## hexagonal TmNi2Sn (P6_3/mmc, no. 194)
r²SCAN results
density: 9.92 g/cm³
energy above competing phases: 6 meV/atom
states at Fermi level: 0.55 per eV per atom

## Fe2P-type Mn2P
r²SCAN results
remark: the magnetic order is undecided
net magnetic moment: 1.37 μB/atom

## tetragonal Co9In2Ga8 (P4/mmm, no. 123)
r²SCAN results
formation energy: -0.14 eV/atom

## tetragonal Ca2LaAl4B12 (P4/mmm, no. 123)
GGA-PBE results
calculated band gap: 0.00 eV

## Cs2SF6 (R3m), no spin
r²SCAN results
formation energy: -2.25 eV/atom

## monoclinic Y2Ru2BeB3 (P2_1, no. 4)
r²SCAN results
formation energy: -0.56 eV/atom

## fcc PdH
GGA-PBE results
shear modulus: 37 GPa
Young's modulus: 105 GPa

## RbNaCdSe2 (P3m1)
HSE results
calculated band gap: 1.61 eV

## TiIrZnAl (F-43m)
r2SCANh results
calculated least direct gap: 1.52 eV
density: 9.71 g/cm³

## fluorite-type CuAl2 (Fm-3m, no. 225)
GGA-PBE results
shear modulus: 54 GPa
Young's modulus: 137 GPa
experimental value: CuAl2 (I4/mcm): shear modulus = 41.4 GPa (4.2 K, ultrasonic pulse-echo); CuAl2 (theta phase, I4/mcm): Young's modulus = 109.9 GPa (4.2 K, pulse-echo-overlap ultrasound)

## orthorhombic LiTlHfSe3 (Cmcm, no. 63)
HSE06, on r2SCAN's cells results
HSE06 gap's slope with pressure: -101.0 meV per GPa

## zinc-blende MgSe (F-43m)
G0W0 with the Bethe-Salpeter equation (from r2SCAN) results
calculated optical gap by G0W0 and the Bethe-Salpeter equation: 4.45 eV
energy of the lowest direct exciton by G0W0 and the Bethe-Salpeter equation: 4.45 eV
calculated binding energy of the exciton that the optical gap counts: 0.18 eV
experimental value: band gap = 4.0 eV (zincblende)

## tetragonal Hf4Ti2SbAs2 (I-4m2, no. 119)
a learned potential, which relaxed it where DFT didn't results
volume, as a learned potential alone relaxes it: 18.68 Å³ per atom
formation energy, as a learned potential alone relaxes it: -0.809 eV per atom
energy above rivals, as a learned potential alone relaxes it: 53 meV per atom

## C5H7S2Cl (Pnma)
r2SCAN+D4 results
volume: 11.6 Å³/atom

## Li7CuF9 (P1)
r²SCAN results
energy above competing phases: 39 meV/atom

## rhombohedral NiSe
r²SCAN results
net magnetic moment: 0.00 μB/atom